Simulation summary

PET-OMat corrected by r2SCAN+rVV10, by classical dynamics run on MgErNaCl₆ (Fdd2), element: Na, temperature: 600, vacancies: 2 (remark: an upper limit) finished: log₁₀ D*(Na) (value or upper bound, 600 K, 2% Na vacancies, MD with a DFT-corrected MLIP) = -6.71 cm²/s, logarithm of the sodium ion conductivity (or its upper limit) at 600 K with 2% vacancies on the sodium sublattice = -2.43 log₁₀ of S/cm
r2SCAN+D4 run on LaSF (P4/nmm) finished: atomic volume = 19 A^3/atom; vs measured: volume 19.09 Å³/atom (diffraction)
PBE run on Rh/Ir(111) under +2% strain at 100 °C and 100 Pa (remark: counted from water less hydrogen) finished: energy of adsorbed oxygen = 0.67 eV
DFT (PBE) run on CdPtSr (Pnma), (001) surface plane finished: surface energy per unit area = 0.8 J m⁻²